Task: estimate the revPBE result for cubic SiP2O7 (space group Pa-3).
Answer: calculated band-gap energy 5.26 eV

Q: What does RPBE give for Ce3Ga3Ge2O10S3 (space group P-62c)?
A: The site-resolved spin magnetic moment of Ce is 0.93 μ_B.

Task: estimate the DFT (PBEsol) result for α-SnS (space group Pnma).
Answer: E_f -0.49 eV atom⁻¹
As measured, it has a formation enthalpy of -100 kJ/mol (298 K).

Task: estimate the vdW-DF3-opt2 result for CaAl4O7 (space group C2/c).
Answer: E_f -3.25 eV atom⁻¹
As measured, CaAl4O7 (C2/c) has a formation enthalpy of -4025.8 kJ/mol (298 K).

Task: estimate the revTPSS result for Cu2CdSiS4 (space group Pmn21).
Answer: cell length a 7.627 Å, lattice parameter b 6.426 Å and lattice constant c 6.245 Å
As measured, it has a = 7.609, b = 6.481, c = 6.249 Å (single crystal, 296 K, single-crystal XRD, on the paper's own axes).

Task: estimate the r2SCAN meta-GGA result for Li2ZrF6 (space group P-31m) (remark: the highest polar mode's).
Answer: zone-center TO phonon frequency 495 cm⁻¹

Q: What does r2SCAN0 give for MgNb2O6 (space group Pbcn)?
A: The static k value is 20.3.
Experiment gives it a static permittivity of 21 (ceramic, 298 K).

Q: What does r2SCAN+rVV10 give for cotunnite-type PbBr2 (space group Pnma)?
A: The calculated min. direct gap is 3.66 eV.
In experiments on it, the band gap is 4.23 eV (from exciton spectrum).